TiVCSi (space group P-3m1) (-2.4% uniaxial strain along [0001]) was studied in hybrid DFT (HSE06), where its DOS near EF (about ±0.2 eV) equals 0.308 states/eV per atom, its energy relative to the unstrained structure equals 7.143 meV atom⁻¹ and its axial stress under uniaxial loading (tensile positive) equals -7.514 GPa.
PdCo (space group Pmma, No. 51) was studied in DFT-PBEsol, where its DOS near EF (about ±0.2 eV) equals 1.100 states/eV per atom, its mean Fermi speed equals 2.703 10⁵ m/s, its spin polarisation near the Fermi level equals -76.06 %, its largest single-site spin moment (m_max) equals 1.898 Bohr magnetons, its MAE per atom (> 0 for easy axis) equals 0.007 meV atom⁻¹ and its MAE per unit volume (positive for easy-axis anisotropy) equals 0.084 MJ/m³. Measurements on PdCo (phase not stated) find an ordered moment of 1.97 μB (for Co, neutron diffraction).
Within DFT (r2SCAN), Ga3CuLa (space group I4mm, No. 107) (-1% uniaxial strain along [110]) is found to have a DOS near EF (about ±0.2 eV) of 0.286 states/eV per atom, an energy relative to the unstrained structure of 0.722 meV atom⁻¹ and an axial stress under uniaxial loading (tensile positive) of -1.141 GPa.
Within DFT-PBEsol, L21 AlCo2Ti (+1% uniaxial strain along [001]) is found to have a DOS near EF (about ±0.2 eV) of 0.541 states/eV per atom, a mean Fermi speed of 2.735 10⁵ m/s, a spin polarisation near the Fermi level of 48.58 %, a largest single-site spin moment (m_max) of 0.569 Bohr magnetons, an energy relative to the unstrained structure of 0.601 meV atom⁻¹ and an axial stress under uniaxial loading (tensile positive) of 1.808 GPa. Experiment gives unstrained AlCo2Ti (Fm-3m) an ordered moment of 0.35 μB (for Co).
Within OFR2, UNaO4 (space group R-3m, No. 166) is found to have a DOS near EF (about ±0.2 eV) of 0.404 states/eV per atom.
Within hybrid DFT (HSE06), NiAs-type NbS (space group P63/mmc) (-2.25% uniaxial strain along [11-20], other dimensions held) is found to have a DOS near EF (about ±0.2 eV) of 0.538 states/eV per atom, a mean Fermi speed of 6.584 10⁵ m/s, an energy relative to the unstrained structure of 6.661 meV atom⁻¹ and an axial stress under uniaxial loading (tensile positive) of -6.476 GPa.
In3Zr2Hf3 (space group Immm, No. 71) was studied in DFT (r2SCAN), where its DOS near EF (about ±0.2 eV) equals 0.709 states/eV per atom, its shear modulus (VRH average) equals 48.26 GPa, its isotropic Young's modulus in the Voigt–Reuss–Hill (VRH) scheme equals 125.8 GPa, its νH equals 0.303, its aggregate compressional wave velocity VP equals 4.115 km s⁻¹ and its polycrystalline transverse sound velocity equals 2.189 km s⁻¹.
Within BLYP, Cu4ZrMg (space group F-43m, No. 216) is found to have a DOS near EF (about ±0.2 eV) of 0.480 states/eV per atom.
CrB-type NbB (space group Cmcm) was studied in rSCAN, where its DOS near EF (about ±0.2 eV) equals 0.232 states/eV per atom and its mean Fermi speed equals 6.094 10⁵ m/s.
NiSrBaSbO6 (space group F-43m, No. 216) (+2% biaxial strain in the (001) plane, other dimensions held) was studied in SCAN+rVV10, where its DOS near EF (about ±0.2 eV) equals 0.169 states/eV per atom.
AlMn2 (space group I4/mmm, No. 139) (+1% biaxial strain in the (110) plane, other dimensions held) was studied in DFT (r2SCAN), where its DOS near EF (about ±0.2 eV) equals 0.948 states/eV per atom, its mean Fermi speed equals 2.203 10⁵ m/s, its energy relative to the unstrained structure equals 3.816 meV atom⁻¹ and its mean in-plane normal stress in the tension-positive convention equals 5.124 GPa.
Within vdW-DF-cx, Ag2O (silver oxide) (space group R-3m, No. 166) is found to have a DOS near EF (about ±0.2 eV) of 0.702 states/eV per atom.
Within DFT (r2SCAN), Au4In3Sb3 (space group P3m1) (+2% biaxial strain in the (0001) plane, other dimensions held) is found to have a DOS near EF (about ±0.2 eV) of 0.365 states/eV per atom, an energy relative to the unstrained structure of 9.297 meV atom⁻¹ and a mean in-plane normal stress in the tension-positive convention of 2.967 GPa.
Sn3Co7 (space group C2/m, No. 12) was studied in DFT-PBEsol, where its DOS near EF (about ±0.2 eV) equals 1.297 states/eV per atom, its spin polarisation near the Fermi level equals -60.58 % and its largest single-site spin moment (m_max) equals 1.279 Bohr magnetons.
Within hybrid DFT (HSE06), CdAg3 (space group Pm-3m, No. 221) is found to have a DOS near EF (about ±0.2 eV) of 0.222 states/eV per atom and a mean Fermi speed of 16.17 10⁵ m/s.
Sc6BC (space group P2/m) was studied in WC, where its DOS near EF (about ±0.2 eV) equals 1.211 states/eV per atom.
Within r²SCAN-L, Mo5TiGe2 (space group P-4m2, No. 115) (at 12 GPa) is found to have a DOS near EF (about ±0.2 eV) of 0.448 states/eV per atom.
Within vdW-DF3-opt2, ordered Hf0.5Ti1.5N (space group P4mm, No. 99) (+2.25% uniaxial strain along [001], other dimensions held) is found to have a DOS near EF (about ±0.2 eV) of 0.510 states/eV per atom.
FePd3Co2 (space group Pmm2, No. 25) (-1.5% uniaxial strain along [001]) was studied in DFT (r2SCAN), where its DOS near EF (about ±0.2 eV) equals 0.787 states/eV per atom, its spin polarisation near the Fermi level equals -68.81 % and its largest single-site spin moment (m_max) equals 3.242 Bohr magnetons.
AlSrB2O6 (space group R-3, No. 148) (at 6 GPa) was studied in DFT (r2SCAN), where its DOS near EF (about ±0.2 eV) equals 0.772 states/eV per atom.
CuCo8 (space group I4/mmm, No. 139) was studied in TM, where its DOS near EF (about ±0.2 eV) equals 0.904 states/eV per atom, its spin polarisation near the Fermi level equals -66.99 % and its largest single-site spin moment (m_max) equals 1.701 Bohr magnetons.
Within DFT (r2SCAN), AuSc2Mg2 (space group I4/mmm, No. 139) is found to have a DOS near EF (about ±0.2 eV) of 0.765 states/eV per atom, a shear modulus (VRH average) of 35.93 GPa, an isotropic Young's modulus in the Voigt–Reuss–Hill (VRH) scheme of 90.18 GPa, a C11 of 94.39 GPa, a C12 of 47.53 GPa and a C13 of 47.19 GPa.
Rh2Co (space group C2/m) was studied in DFT (r2SCAN), where its DOS near EF (about ±0.2 eV) equals 1.102 states/eV per atom, its spin polarisation near the Fermi level equals 0.66 % and its largest single-site spin moment (m_max) equals 2.129 Bohr magnetons.
Within HISS, Ti4MoGeSi2 (space group Imm2) (+2.4% biaxial strain in the (001) plane, other dimensions held) is found to have a DOS near EF (about ±0.2 eV) of 0.453 states/eV per atom, an energy relative to the unstrained structure of 18.04 meV atom⁻¹ and a mean in-plane normal stress in the tension-positive convention of 7.667 GPa.